First-principles data

When CaMgSi (Pnma) is measured, the volume is 22.68 Å³/atom (100 K, diffraction). calcium magnesium silicide (space group Pnma) was studied in vdW-DF-cx, where its cell volume per atom equals 22 Å³/atom.